[PBEsol] hexagonal LaCl3, -2.4% (0001) biaxial strain: lowest optical phonon frequency at Γ (imaginary shown as negative) = 83.23 cm-1, mean electronic dielectric constant ε_∞ = 4.019, long-wavelength refractive index n_∞ averaged over polarisation directions = 2.005, birefringence (n_e − n_o) = 0.082; vs experiment: unstrained LaCl3 (P63/m): refractive index = 1.9 (at 335 nm, at emission peak wavelength); unstrained LaCl3 (hexagonal, P63/m): electronic permittivity = 3.71 (single crystal, in the basal plane, IR reststrahlen reflection fit)
[MACE-MPA-0 (machine-learned potential)] SrCaHfNbO6 [I-4]: lowest optical phonon frequency at Γ (imaginary shown as negative) = -113.7 cm-1
[MACE-MPA-0 (machine-learned potential)] ordered In0.5Al1.5S3 [Cm, no. 8]: lowest optical phonon frequency at Γ (imaginary shown as negative) = 54.22 cm-1
[GFN1-xTB (tight binding)] ordered CuCl0.5Br0.5 [Amm2, no. 38] (remark: doubtful: it relaxed to a cell whose proportions differ from the given one's by over 8%): lowest optical phonon frequency at Γ (imaginary shown as negative) = 46.25 cm-1
[LDA] CuPt-ordered In0.5Ga0.5P [R3m, no. 160], +1% (0001) biaxial strain: lowest optical phonon frequency at Γ (imaginary shown as negative) = 63.33 cm-1
[SevenNet-l3i5 (machine-learned potential)] Mg5ZnS6 [R3, no. 146]: lowest optical phonon frequency at Γ (imaginary shown as negative) = 83.04 cm-1
[PBEsol] 2H-SiC [P63mc]: lowest optical phonon frequency at Γ (imaginary shown as negative) = 253.3 cm-1, mean electronic dielectric constant ε_∞ = 7.156, long-wavelength refractive index n_∞ averaged over polarisation directions = 2.675, birefringence (n_e − n_o) = 0.070; vs experiment: electronic permittivity = 6.84 (along c, long-wavelength limit of Cauchy fit to measured indices), refractive index = 2.6686 (2H, at 500 nm); SiC (6-layer polytype, P63mc): size of the birefringence = 0.043 (at 589 nm, Thibault's sodium-light value)
[PET-OMat-S (machine-learned potential)] Mn6GaPdN2 [Fm-3m]: lowest optical phonon frequency at Γ (imaginary shown as negative) = 78.92 cm-1